* Na3LiWO5 (#2): HSE calculated band gap 5.05 eV
* AcAlO3 (#221): HSE calculated band gap 5.58 eV
* Ba3SrLa8F32 (P1): PBE0 calculated band gap 10.19 eV
* CuZn7 (#187): r2SCAN+rVV10 calculated band gap 0.00 eV
* K2ZnTe2 (#72): HSE calculated band gap 2.92 eV; vs experiment: band gap = 3.0 eV (powder, optical)
* GaGeO3 (#162): DD-RSH-CAM with spin-orbit coupling calculated band gap 5.46 eV
* Ba24NiZr5O36 (#147): HSE calculated band gap 2.95 eV
* Cd5Te4S (P3m1): r2SCAN+rVV10 calculated band gap 0.63 eV
* CaZn4O5 (P3m1): r2SCAN+rVV10 calculated band gap 0.79 eV
* RuCu3Si8P12 (#1): HSE calculated band gap 0.55 eV
* Tl2PbBe2F8 (#166): r2SCAN+rVV10 calculated band gap 5.00 eV
* BaRu2Sb2 (I4/mmm): r2SCAN+rVV10 calculated band gap 0.00 eV
* Li2Zr6BCl15 (#139): r2SCAN+rVV10 calculated band gap 1.25 eV
* NaMoO2(AsO4) (#33): HSE calculated band gap 4.14 eV
* Mg3Al14O24 (Cm): HSE calculated band gap 6.48 eV
* Pd2Bi3Se (#164): r2SCAN+rVV10 calculated band gap 0.00 eV
* La7Ag8RhO16 (#166): B3LYP calculated band gap 3.44 eV
* KAlTe2 (#140): r2SCAN+rVV10 calculated band gap 2.10 eV
* CsTe2O6 (R-3m): HSE calculated band gap 1.76 eV; vs experiment: band gap = 1.36 eV (powder, diffuse reflectance)
* Li2MgSiO4 (Pc): r2SCAN+rVV10 calculated band gap 5.78 eV
* ZnGeTeO6 (#102): DD-r2SCANH with spin-orbit coupling calculated band gap 3.65 eV
* LuMgGaS4 (#74): HSE calculated band gap 1.95 eV
* Rb6Si10O23 (#38): r2SCAN+rVV10 calculated band gap 5.12 eV
* TiCoP (Pnma): r²SCAN calculated band gap 0.00 eV